Calculated properties

* orthorhombic In2AlAs3 in Imm2, on the lattice of In2GaAs3: PBEsol calculated band gap 0.3 eV
* HfZrTiSiO8 in P2, +2% biaxial strain in the (100) plane, other dimensions held: PBEsol (remark: doubtful) mean electron mass 1.12 m_e
* Cu3Au-type PdCu3, -2% biaxial strain in the (001) plane: LDA volume 12 Å³/atom; vs experimental value: unstrained PdCu3 (Pm-3m): volume = 12.56 Å³/atom (diffraction)
* HfZrTi2O8 in P-4m2, -2.4% biaxial strain in the (110) plane, other dimensions held: PBEsol calculated band gap 2.2 eV
* cubic sodium tetrathioantimonate in I-43m: MACE-MPA-0+D3(BJ) (machine-learned potential) bulk modulus 29 GPa
* monoclinic Sc5InN6 in C2/m, -0.5% biaxial strain in the (100) plane: PBEsol energy relative to the unstrained cell 0.889 meV/atom, mean in-plane stress, positive in tension -2.292 GPa
* CoNiB2 in P4/mmm: PET-OMat-S (machine-learned potential) energy of formation 0.0 eV/atom
* orthorhombic Au3Cu3Bi2 in Amm2, on the lattice of Au3Cu3Sn2: PBE density of states within about 0.2 eV of the Fermi level 0.304 states/eV per atom
* rhombohedral CdMnSe2 in R3m: PBE0 (remark: not the ground state) net moment 1.2 μB/atom
* CoAl2O4 in Fd-3m, +2.4% biaxial strain in the (001) plane: rigid-ion Morse (force field) volume 10 Å³/atom
* Bi2InSb3S9, two-dimensional structure: PBE+D3(BJ) (remark: doubtful) electron affinity 4.8 eV
* monoclinic Fe3Pt3PdNi5 in Pm: PET-OMat-S (machine-learned potential) bulk modulus 150 GPa
* orthorhombic magnesium orthostannate in Pbam: r2SCAN bulk modulus 149 GPa
* Sc2InN3 in Immm, -2% uniaxial strain along [010]: PBE longest distance from In to its first shell of neighbours 2.375 Å, mean transverse strain 0.598 %
* SnMgSeTe in P3m1: PBE calculated smallest direct gap 0.533 eV
* monoclinic ScInO3 in Cm: PBEsol calculated band gap 2.4 eV